crystal & symmetry & case & functional & remark & result & expt. \\
\hline
SmRh$_{2}$ & Fd$\bar{3}$m & - & r2SCAN0 & - & lattice constant a 7.500 Å & a = 7.505 Å (diffraction) \\
zinc blende BP & - & - & optB86b-vdW & - & bulk modulus 163 GPa & bulk modulus 173 GPa (zinc blende, elastic measurements) \\
CdSb & Pbca & geometry from r2SCAN plus rVV10 nonlocal correlation & evGW0 & - & theoretical band gap 0.51 eV & band gap 0.45 eV (300 K, quoted from Ermanis and Miller) \\
monoclinic CsH$_{2}$PO$_{4}$ & P2$_{1}$/m & - & DFT (PBEsol) & - & lattice constant a 4.891 Å; lattice constant b 6.271 Å; lattice constant c 8.060 Å; cell angle β 110.49 degrees & a = 7.907, b = 6.388, c = 4.888 Å (monoclinic, paraelectric room-temperature phase, 300 K, powder X-ray diffraction, on the paper's own axes) \\
MnPS$_{3}$ & C2/m & - & revPBE+D3 & D3 may have made this false & lattice constant a 5.909 Å; lattice constant b 10.262 Å; lattice constant c 6.453 Å; cell angle β 107.51 degrees & a = 6.077, b = 10.524, c = 6.796 Å (on the paper's own axes) \\
LaTe$_{3}$ & Cmcm & - & DFT (LDA) & - & lattice constant a 4.332 Å; lattice constant b 25.921 Å; lattice constant c 4.342 Å & a = 4.404, c = 4.421 Å (single crystal, synchrotron X-ray diffraction, on the paper's own axes) \\
Ce3Pd3Bi4 & I-43d & - & DFT (PBEsol) & - & lattice constant a 9.895 Å & a = 10.058 Å (cubic Y3Sb4Au3 type, XRD) \\
Ag$_{3}$PO$_{4}$ & P$\bar{4}$3n & - & LAK & - & lattice constant a 6.114 Å & a = 6 Å (cubic, H2_1 type) \\
CsCl-type CsI & Pm$\bar{3}$m & - & HSE06, corrected for spin-orbit coupling & - & formation energy -1.66 eV/atom & formation enthalpy -83.9 kcal/mol (298 K) \\
rock-salt CaO & Fm-3m & - & r2SCANh & - & volume 13.7 Å³/atom & volume 13.95 Å³/atom (298 K, diffraction) \\
C40 NbSi$_{2}$ & - & - & r2SCANh & - & volume 14.4 Å³/atom & volume 14.60 Å³/atom (diffraction) \\
CdI2-type CoI$_{2}$ & - & - & DFT (LDA) & - & net magnetic moment 0.33 μB/atom & - \\
AuIn2 & Fm-3m & - & r2SCAN+D4 & - & formation energy -0.30 eV/atom & formation enthalpy -18 kcal/mol (298.15 K) \\
CaGeO3 perovskite & Pnma & - & SCAN & - & formation energy -2.48 eV/atom & CaGeO3 (triclinic, P-1): formation enthalpy -1285.3 kJ/mol, or -2.6642 eV/atom (298 K) \\
LaSbS$_{2}$Br$_{2}$ & P2$_{1}$/c & - & DFT (r2SCAN) & - & formation energy -1.53 eV/atom & - \\
LuAg2 & I4/mmm & - & r2SCAN+D4 & - & formation energy -0.30 eV/atom & - \\
TbN & Fm$\bar{3}$m & - & revTPSS & - & bulk modulus 166 GPa & bulk modulus 176 GPa (high-pressure X-ray powder diffraction to 43 GPa) \\
rock salt MgS & Fm$\bar{3}$m & - & r2SCAN0 & - & formation energy -1.75 eV/atom & formation enthalpy -84.39 kcal/mol (298 K) \\
IrS$_{2}$ & Pnma & - & DFT (PBE) & - & formation energy -0.41 eV/atom & formation enthalpy -138 kJ/mol, or -0.4768 eV/atom \\
ZnCo2O4 & Fd-3m & - & HSE06+D3 & - & theoretical band gap 4.06 eV & ZnCo2O4 (Fd-3m): optical gap 2.26 eV (film, optical transmission) \\
gamma-Si$_{3}$N$_{4}$ & - & - & r2SCAN0 & - & theoretical least direct gap 6.01 eV & band gap 5.05 eV (γ, spinel, direct) \\
marcasite CrSb$_{2}$ & - & - & revPBE+D3 & D3 may have made this false & theoretical band gap 0.05 eV & band gap 0.14 eV (200 to 260 K, thermal gap, resistivity versus temperature) \\
Bi$_{2}$Mo$_{2}$O$_{9}$ & P2$_{1}$/c & - & r2SCAN+rVV10 & - & formation energy -1.89 eV/atom & - \\
Heusler Ru$_{2}$MnSi & - & - & rVV10 & - & lattice constant a 5.944 Å & a = 5.887 Å (powder) \\